Simulation summary

Formula  Space group  Case  Method  Remark  Result  experiment
HfMoO₅  Pm  uniaxial strain ∥ [100]: +1.5%  DFT-PBE  -  longest O–X distance (X = first-shell neighbor) 2.222 Å; ⟨ε⊥⟩ -0.391 %  -
Cu₂GaAlO₄  P3̄m1  -  DFT (LDA)  -  computed band-gap energy 1.40 eV  CuAl0.5Ga0.5O2 (alloy, R-3m): band gap 2.84 eV (optical absorption)
Pb₂HfZrO₆  P4/mmm  -  DFT-PBEsol  -  lattice parameter a 4.125 Å; lattice constant c 8.252 Å; crystal density 9.227 g/cm³; mean NN distance 2.228 Å  -
NaO  P6̄2m  (112̄0) plane strained biaxially by -0.8%  RPBE+D3  -  computed band-gap energy 2.01 eV  -
SnSi₂O₆  C222  -  DFT-PBEsol  -  mean atomic volume 16.3 Å³/atom  -
stishovite-type BeF₂  -  -  PET-MAD-S 1.6 (machine-learned potential)  -  mean atomic volume 7.4 Å³/atom  BeF2 (P6222): volume 12.43 Å³/atom (diffraction)
ScGaAl₂N₄  P3m1  -  DFT (LDA)  -  lattice parameter a 3.194 Å; lattice constant c 20.57 Å; crystal density 4.107 g/cm³; mean NN distance 1.917 Å  -
ordered W₀.₅Mo₀.₅S₃  P2₁  -  DFT-PBEsol  -  ΔHf -0.36 eV per atom  -
Sr₂ZrRuO₆  I4/m  (100) in-plane biaxial strain of -2.4%, no out-of-plane cell relaxation  DFT-PBE  -  density of states N(E) averaged over approximately EF ± 0.2 eV 0.257 states/eV per atom; spin polarisation near the Fermi level -98.14 %; maximum local spin moment 1.059 μ_B; mean in-plane normal stress in the tension-positive convention -10.60 GPa  -
WSnSe₄  P3m1  -  rev-vdW-DF2  -  mean atomic volume 23.6 Å³/atom  -
HfZr₂CN₂  C2  C2 configuration, 50% heteroatomic pairs  DFT-PBE  -  crystal density 9.026 g/cm³; mean NN distance 2.283 Å; lattice parameter a 5.647 Å; cell length b 9.798 Å; lattice constant c 5.650 Å; interaxial angle β in the conventional cell 109.3 °  -
Fe5Co3PtNi  Amm2  -1% biaxial strain in the (001) plane  DFT-PBEsol  -  mean atomic volume 11.3 Å³/atom  -
MgZnO2  R-3m  R-3m order with 38% unlike pairs  MACE-MPA-0+D3(BJ) (machine-learned potential)  -  relative energy vs. the R3̄m ordering with 25% heteroatomic pairs -2.458 meV atom⁻¹  -
HfNb₂CN₂  I4mm  -  MACE-MPA-0 (machine-learned potential)  -  ΔHf -1.17 eV per atom  -
InGaZnO₄  R3m  -  DFT (r2SCAN)  -  electron effective mass 0.21 mₑ  InGaZnO4 (amorphous): electron mass 0.34 m_e
Hf₅C₄N  R3̄m  -  MACE-MPA-0 (machine-learned potential)  -  mean atomic volume 12.4 Å³/atom  -
Tl₄C₂TeSe  R3m  -  r2SCAN+D3(BJ)  -  computed band-gap energy 0.00 eV  -
CuZnO₂  Pmma  -  rVV10  -  mean atomic volume 13.3 Å³/atom  -
ordered W₀.₅Mo₀.₅S₂  P6̄m2  -  DFT (r2SCAN)  doubtful: it includes the strain energy of another functional's geometry  ΔHf -0.97 eV per atom  -
Cd3ZnSe4  Pm  -  PET-OMAD-S (machine-learned potential)  -  Hill-averaged shear modulus GH 16.73 GPa; isotropic Young's modulus in the Voigt–Reuss–Hill (VRH) scheme 45.44 GPa; Poisson's ratio νH in the Hill approximation 0.358; polycrystalline P-wave velocity 3.674 km s⁻¹; speed of sound (shear waves, polycrystal) 1.728 km s⁻¹; Debye characteristic temperature from elastic data 193.9 K  -
Au₂InSnSb₂  R3m  +1.5% uniaxial deformation along [0001], cell otherwise fixed  DFT-PBE  -  density of states N(E) averaged over approximately EF ± 0.2 eV 0.457 states/eV per atom; E_strain 1.260 meV atom⁻¹; uniaxial stress (+ tensile, − compressive) 0.955 GPa  -
LuTaO₄  P4̄m2  -  DFT-PBE  without LO-TO splitting  highest phonon wavenumber at q = 0 (without LO–TO splitting) 638 1/cm  -
Ta₂Nb₂WC₅  R3̄m  -  PET-OMat-S (machine-learned potential)  -  ΔHf -0.42 eV per atom  -
GeSi5N8  I-4  -  PET-OMat-S (machine-learned potential)  -  mean atomic volume 10.1 Å³/atom  -
ordered NbAs₀.₅P₀.₅  Pc  -  r2SCAN+rVV10  doubtful: it includes the strain energy of another functional's geometry  relative energy vs. Cc ordering 12.39 meV atom⁻¹  -
Fe₂Pt₃Co₃  P4mm  -  DFT-PBE  doubtful: it includes the strain energy of another functional's geometry  ΔHf -0.10 eV per atom  -
monoclinic Cu₆Sn₅  -  -  DFT-PBEsol  -  density of states N(E) averaged over approximately EF ± 0.4 eV 0.330 states/eV per atom  -
LaLuAl₂O₆  I4̄2m  at 6 gigapascals  DFT-PBE  without LO-TO splitting  highest phonon wavenumber at q = 0 (without LO–TO splitting) 766 1/cm  -
sidorenkite (Na₃MnCPO₇)  -  +2% uniaxial deformation along [001], cell otherwise fixed  PBE+U  -  maximum local spin moment 4.647 μ_B  -
TaNb₂N₃  Immm  -  DFT-PBE  -  density of states N(E) averaged over approximately EF ± 0.2 eV 0.463 states/eV per atom  -
HgZnSe2  P3m1  +0.8% biaxial strain in the (10-10) plane  Stillinger-Weber (force field)  -  E_strain 0.940 meV atom⁻¹; mean in-plane normal stress in the tension-positive convention 0.749 GPa  -
CoMnAs₂  Pmn2₁  at 4 gigapascals  DFT (LDA)  -  magnetization M 0.26 μ_B/atom  -